Ni3Cu6Ag2Au2Al6 (space group Cmmm) by r2SCAN => shear modulus μ 46 GPa, Young's modulus 126 GPa
CaIn2S4 (space group Pnma) by r2SCAN+rVV10 => volume per atom 25 Å³/atom [measured: CaIn2S4 (Fd-3m): volume 22.33 Å³/atom (diffraction)]
LiScU2O4Cl8 (space group C2), (001) surface by HSE06, with the vacuum from r2SCAN+rVV10 => EA (HSE06, most stable surface) 5.31 eV
CaNi9Rh3Ge2As5 (space group Pm), interstitial He atom by r2SCAN (remark: in a cell of 40 atoms) => interstitial helium binding energy -0.42 eV, change in cell volume induced by one extra helium atom 2.2 Å3
anti-K2NiF4-type Sr4Sb2O, interstitial H atom by the study of a defect in HSE06 (with r2SCAN's lattice and size correction) => depth of the defect donor level from the conduction band edge (HSE06 hybrid functional) 0.94 eV, HSE06 defect acceptor level above the VBM 0.63 eV, HSE06 ionization energy of the deepest defect level, measured from the nearer band edge 0.63 eV, E_f(H_i⁺, EF = E_VBM) from HSE06 referenced to H2(g) 0.81 eV
V2O5 (space group C2/m), scheme: MBD-FI, parts: layers by HSE06 without dispersion (on r2SCAN+D4's structures) => HSE06 interlayer binding energy without van der Waals correction -3.2 meV/Å²
ZnPSe2S(0 0 1) slab (space group P-1) by r2SCAN => valence band maximum below the vacuum level 6.2 eV
YHf6N9 (space group R-3) by r2SCANh => enthalpy of formation -1.9 eV atom⁻¹
Li10BaLa4Al4SiO20(2 0 -1) slab (space group Cm) by r2SCAN (remark: may be polar) => surface energy 1.4 J m⁻²
Ti2ZnBi (space group P4/mmm), (001) surface by r2SCAN => surface energy 0.3 J m⁻²
CsNi2B2 (space group Cmcm) by r2SCAN => volume per atom 18 Å³/atom
chalcopyrite AgAlSe2 by r2SCAN => hydrogenic donor ionization energy ED 33.25 meV, effective Bohr radius of a hydrogenic donor 25.7 Å, static dielectric constant for point-charge screening 8.4
Sr2HfSiO6(3 1 1) slab (space group Fm-3m) by r2SCAN => valence band maximum below the vacuum level 5.4 eV
Y4O3N2 (space group Cmcm) by HSE06 => calculated bandgap energy 2.2 eV
NaInSe2(10-14) slab (space group R-3m) by r2SCAN+rVV10 => valence band maximum below the vacuum level 5.4 eV
Hf5SnN8 (space group C2/m) by r2SCAN => crystal density 10.16 g/cm3, formation energy with respect to competing phases 80 meV atom⁻¹, atomisation energy per atom 6.73 eV atom⁻¹